r²SCAN0 run on ω-WB2 finished: isotropic shear modulus = 274 GPa, isotropic Young's modulus = 654 GPa, isotropic Poisson's ratio = 0.196, elastic constant C11 = 686 GPa, elastic constant C12 = 148 GPa, elastic constant C13 = 185 GPa
DFT-LDA run on CsNbB2O6 (space group Pmn21) finished: energy of formation = -2.80 eV per atom
r²SCAN-L run on chalcostibite CuSbS2 (space group Pnma) finished: calculated least direct gap = 0.88 eV [measured: smallest direct gap = 1.41 eV (orthorhombic chalcostibite, powder, UV-VIS-NIR diffuse reflectance)]
r²SCAN+D3 run on B2 ScAg finished: energy of formation = -0.27 eV per atom [measured: formation enthalpy = -52.5 kJ/mol, or -0.272 eV/atom]